According to DFT (PBEsol), ZnO (zinc monoxide) (-2% biaxial strain in the (10-10) plane) has an atomic volume of 11.6 Å³ per atom. Measurements on unstrained ZnO (P63mc) find a volume of 11.80 Å³/atom (diffraction).

According to PET-OMAD-S (machine-learned potential), hexagonal BaAu (space group P63/mmc) has a modulus of rigidity (Hill average) of 15.27 GPa, a Young's modulus (Voigt–Reuss–Hill average) of 40.58 GPa, an elastic constant C11 of 52.86 GPa, an elastic constant C12 of 30.12 GPa, an elastic constant C13 of 26.09 GPa and an elastic constant C33 of 91.62 GPa.